Computed values

Compound; Space group; Case; measured; Functional; Remark; Result
Ta2VSnSe8; P3m1; uniaxial strain ∥ [11-20]: -3%; -; r2SCAN+rVV10; -; "length of lattice vector a 3.575 Å; length of lattice vector c 25.24 Å; ρ 7.060 g/cm3; mean nearest-neighbor separation 2.585 Å; shortest Sn–neighbor distance in the first coordination shell 2.633 Å; longest Sn bond length in the first coordination shell 2.654 Å"
C40 VSi2; -; -; a = 4.572, c = 6.373 Å (C40), density = 4.71 g/cm³ (CrSi2 type, X-ray density); r²SCAN; -; "length of lattice vector a 4.534 Å; length of lattice vector c 6.322 Å; ρ 4.741 g/cm3; mean nearest-neighbor separation 2.472 Å; shortest V–neighbor distance in the first coordination shell 2.490 Å; longest V bond length in the first coordination shell 2.650 Å"
AgAuGa2Se4; C2; -; -; r²SCAN; -; "length of lattice vector a 8.424 Å; lattice parameter b 11.12 Å; length of lattice vector c 5.957 Å; ρ 6.396 g/cm3; mean nearest-neighbor separation 2.477 Å"
VTi5ZrN7; R3m; -; -; r²SCAN; -; "length of lattice vector a 3.020 Å; length of lattice vector c 51.66 Å; ρ 5.854 g/cm3; mean nearest-neighbor separation 2.121 Å"
CsBi4Te6; C2/m; (100) plane strained biaxially by +1%; "CsBi4Te6 (C2/m): a = 51.92, b = 4.402, c = 14.512 Å (single crystal, 293 K, single-crystal X-ray diffraction, on the paper's own axes); unstrained CsBi4Te6 (C2/m): density = 7.088 g/cm³ (single crystal, 293 K, X-ray density, single-crystal X-ray diffraction)"; HSE; -; "length of lattice vector a 52.15 Å; lattice parameter b 4.452 Å; length of lattice vector c 14.83 Å; ρ 6.822 g/cm3; mean nearest-neighbor separation 3.112 Å; shortest Bi–neighbor distance in the first coordination shell 2.961 Å"
SmAuGe; Cmc21; -1% biaxial strain in the (0001) plane; -; GGA-PBEsol; -; "length of lattice vector a 4.391 Å; lattice parameter b 7.611 Å; length of lattice vector c 7.831 Å; ρ 10.66 g/cm3; mean nearest-neighbor separation 2.734 Å; shortest Au–neighbor distance in the first coordination shell 2.554 Å"
Ta6Mo; I4/mmm; at a pressure of 1.5 GPa; -; r²SCAN; -; "length of lattice vector a 3.260 Å; length of lattice vector c 23.17 Å; ρ 15.94 g/cm3; mean nearest-neighbor separation 2.821 Å; shortest Ta–neighbor distance in the first coordination shell 2.786 Å; longest Ta bond length in the first coordination shell 3.393 Å"
NdRh6Ge4; P-6m2; at a pressure of 12 GPa; NdRh6Ge4 (P-6m2) at ambient pressure: a = 7.144 Å (single crystal, single-crystal X-ray diffraction); r²SCAN; -; "length of lattice vector a 7.037 Å; length of lattice vector c 3.792 Å; ρ 10.74 g/cm3; mean nearest-neighbor separation 2.490 Å; shortest Ge–neighbor distance in the first coordination shell 2.431 Å; longest Ge bond length in the first coordination shell 2.503 Å"
CsBe4As3; P4/mmm; +3% uniaxial strain along [001]; -; HSE; -; "length of lattice vector a 3.779 Å; length of lattice vector c 10.71 Å; ρ 4.273 g/cm3; mean nearest-neighbor separation 2.461 Å; shortest Be–neighbor distance in the first coordination shell 2.254 Å; longest Be bond length in the first coordination shell 2.961 Å"
Ga4AlAs2Sb3; Imm2; -; -; HSE; -; "length of lattice vector a 4.215 Å; lattice parameter b 21.03 Å; length of lattice vector c 5.953 Å; ρ 5.166 g/cm3; mean nearest-neighbor separation 2.526 Å; shortest As–neighbor distance in the first coordination shell 2.465 Å"
La2Pt3ZnSn4; P-4m2; -; -; r²SCAN; -; "length of lattice vector a 4.577 Å; length of lattice vector c 10.88 Å; ρ 10.22 g/cm3; mean nearest-neighbor separation 2.814 Å; shortest Sn–neighbor distance in the first coordination shell 2.619 Å; longest Sn bond length in the first coordination shell 2.702 Å"
SrCuMnGe2; F222; atomic ordering with I-4m2 symmetry; -; GGA-PBEsol; -; "length of lattice vector a 5.942 Å; lattice parameter b 5.946 Å; length of lattice vector c 10.43 Å; ρ 6.330 g/cm3; mean nearest-neighbor separation 2.618 Å"
Pt2RhAl3; P4/mmm; -; -; r²SCAN; doubtful; "length of lattice vector a 2.936 Å; length of lattice vector c 9.757 Å"
PtSeTe; P3m1; -; -; rev-vdW-DF2; -; "length of lattice vector a 3.947 Å; length of lattice vector c 5.043 Å; ρ 9.804 g/cm3; mean nearest-neighbor separation 2.627 Å"
AlBNP; C2/m; at a pressure of 10 GPa; -; r2SCAN+rVV10; -; "length of lattice vector a 11.87 Å; lattice parameter b 3.177 Å; length of lattice vector c 5.547 Å; ρ 2.928 g/cm3; mean nearest-neighbor separation 1.648 Å; shortest Al–neighbor distance in the first coordination shell 1.851 Å"
La7YO12; Pm; at a pressure of 12 GPa; -; r²SCAN; -; "length of lattice vector a 6.070 Å; lattice parameter b 3.497 Å; length of lattice vector c 13.39 Å; ρ 7.320 g/cm3; mean nearest-neighbor separation 2.362 Å; shortest Y–neighbor distance in the first coordination shell 2.295 Å"
Fe3InSn2; P6/mmm; at 12 GPa; -; GGA-PBEsol; -; "length of lattice vector a 5.109 Å; length of lattice vector c 4.219 Å; ρ 9.050 g/cm3; mean nearest-neighbor separation 2.561 Å; shortest In–neighbor distance in the first coordination shell 2.554 Å; longest In bond length in the first coordination shell 2.554 Å"
NbW5Mo; Fmm2; (010) plane strained biaxially by -1%; -; r²SCAN; -; "length of lattice vector a 3.146 Å; lattice parameter b 4.535 Å; length of lattice vector c 31.25 Å; ρ 16.51 g/cm3; mean nearest-neighbor separation 2.713 Å; shortest W–neighbor distance in the first coordination shell 2.703 Å"
NiAuCu2In8; I4/mmm; -; -; r²SCAN; doubtful: the k-mesh, or the interpolation on it, may be too coarse; "length of lattice vector a 6.386 Å; length of lattice vector c 12.43 Å"
low-temperature monoclinic BaBiO3; P21/c; -; BaBiO3 (orthorhombic): density = 7.88 g/cm³; GGA-PBEsol; -; "length of lattice vector a 6.161 Å; lattice parameter b 6.144 Å; length of lattice vector c 10.60 Å; ρ 7.989 g/cm3; mean nearest-neighbor separation 2.260 Å; lattice parameter β (conventional cell) 125.2 deg"
Sr2AlNbO6; P4/mmm; uniaxial strain ∥ [001]: -1%; -; HSE; -; "length of lattice vector a 3.928 Å; length of lattice vector c 7.713 Å; ρ 5.457 g/cm3; mean nearest-neighbor separation 2.073 Å; shortest Nb–neighbor distance in the first coordination shell 1.931 Å; longest Nb bond length in the first coordination shell 1.964 Å"
Sr3Pb3N2Bi2; P-3m1; at a pressure of 1 GPa; -; r²SCAN; -; "length of lattice vector a 7.109 Å; length of lattice vector c 12.57 Å; ρ 8.035 g/cm3; mean nearest-neighbor separation 2.679 Å; shortest Sr–neighbor distance in the first coordination shell 2.512 Å; longest Sr bond length in the first coordination shell 2.577 Å"
Lu2NBi; P4/nmm; at a pressure of 4 GPa; -; r²SCAN; -; "length of lattice vector a 4.380 Å; length of lattice vector c 8.683 Å; ρ 11.42 g/cm3; mean nearest-neighbor separation 2.417 Å; shortest N–neighbor distance in the first coordination shell 2.144 Å; longest N bond length in the first coordination shell 2.283 Å"
AgAlSe2; P-4m2; -1.5% biaxial strain in the (001) plane; unstrained AgAlSe2 (chalcopyrite, I-42d): density = 5.07 g/cm³ (X-ray); HSE; -; "length of lattice vector a 3.887 Å; length of lattice vector c 6.461 Å; ρ 4.982 g/cm3; mean nearest-neighbor separation 2.467 Å; shortest Al–neighbor distance in the first coordination shell 2.403 Å; longest Al bond length in the first coordination shell 2.403 Å"
Zr5PtFe4; P4/mmm; in the ferromagnetic phase; -; GGA-PBEsol; -; "length of lattice vector a 3.154 Å; length of lattice vector c 16.01 Å; ρ 9.118 g/cm3; mean nearest-neighbor separation 2.727 Å"
Na2CdSTe; P3m1; -; -; GGA-PBEsol; -; "length of lattice vector a 4.566 Å; length of lattice vector c 7.149 Å; ρ 4.091 g/cm3; mean nearest-neighbor separation 2.725 Å"
Sc3Ti5N8; R-3m; -; -; r²SCAN; -; "length of lattice vector a 6.116 Å; length of lattice vector c 15.04 Å; ρ 4.973 g/cm3; mean nearest-neighbor separation 2.145 Å; shortest Sc–neighbor distance in the first coordination shell 2.204 Å; longest Sc bond length in the first coordination shell 2.208 Å"
GeC; P3m1; (0001) plane strained biaxially by -1%; -; r2SCAN+rVV10; -; "length of lattice vector a 2.851 Å; length of lattice vector c 10.62 Å; ρ 5.636 g/cm3; mean nearest-neighbor separation 1.862 Å; shortest C–neighbor distance in the first coordination shell 1.712 Å; longest C bond length in the first coordination shell 1.976 Å"
VFe2C; Pna21; uniaxial strain ∥ [100]: -1.5%; -; GGA-PBEsol; -; "length of lattice vector a 4.936 Å; lattice parameter b 4.486 Å; length of lattice vector c 6.661 Å; ρ 7.866 g/cm3; mean nearest-neighbor separation 1.969 Å; shortest C–neighbor distance in the first coordination shell 1.918 Å"
Y2S2Se; Immm; -; -; HSE; -; "length of lattice vector a 4.025 Å; lattice parameter b 5.363 Å; length of lattice vector c 12.75 Å; ρ 3.873 g/cm3; mean nearest-neighbor separation 2.744 Å"
Hf4NbC4; I4/m; (001) plane strained biaxially by -1%; -; r²SCAN; -; "length of lattice vector a 7.183 Å; length of lattice vector c 4.648 Å; ρ 11.84 g/cm3; mean nearest-neighbor separation 2.190 Å; shortest Hf–neighbor distance in the first coordination shell 2.184 Å; longest Hf bond length in the first coordination shell 2.343 Å"
TaNbI6Br2; C2; uniaxial strain ∥ [010]: -0.75%; -; HSE06+D3; -; "length of lattice vector a 13.44 Å; lattice parameter b 7.466 Å; length of lattice vector c 9.454 Å; ρ 5.526 g/cm3; mean nearest-neighbor separation 2.670 Å; shortest I–neighbor distance in the first coordination shell 2.680 Å"